First-principles data

## CdZnGaAl₂ (I4mm, #107)
DFT-PBEsol results
D(E) averaged from about 0.2 eV below to about 0.2 eV above E_F: 0.240 states/eV per atom
orientationally averaged unscreened plasma frequency: 7.210 eV
basal-plane Drude plasma energy ħω_p: 8.134 eV
Drude plasma frequency for light polarized along c: 4.863 eV
direction-averaged ρλ: 12.02 10⁻¹⁶ Ω m²
bulk resistivity × MFP, basal plane: 9.462 10⁻¹⁶ Ω m²

## ZrVW₄ (F4̄3m, #216), at the lattice parameters of ZrNbW₄
OFR2 results
D(E) averaged from about 0.2 eV below to about 0.2 eV above E_F: 0.629 states/eV per atom

## ZrNbV₄ (F4̄3m, #216)
WC results
D(E) averaged from about 0.2 eV below to about 0.2 eV above E_F: 1.678 states/eV per atom

## Ni2Al (I4/mcm), at 8 GPa
DFT-PBEsol results
D(E) averaged from about 0.2 eV below to about 0.2 eV above E_F: 0.593 states/eV per atom

## ZnPt₂Si₂ (C2/m, #12)
DFT-HSE06 results
D(E) averaged from about 0.2 eV below to about 0.2 eV above E_F: 0.223 states/eV per atom

## WV₃C₄ (Pmm2, #25), at the lattice parameters of WMo₃C₄
DFT-PBEsol results
D(E) averaged from about 0.2 eV below to about 0.2 eV above E_F: 1.036 states/eV per atom

## hexagonal Mn3Sn (P63/mmc)
DFT-PBEsol results
D(E) averaged from about 0.2 eV below to about 0.2 eV above E_F: 1.051 states/eV per atom
spin polarization near the Fermi level: 25.17 %
largest single-site spin moment (m_max): 1.644 μ_B
measured: ordered moment 3 μB (hexagonal, AB-stacked breathing kagome, for Mn, neutron diffraction)

## TiTaW₄ (Cmmm, #65)
DFT (LDA) results
D(E) averaged from about 0.2 eV below to about 0.2 eV above E_F: 0.657 states/eV per atom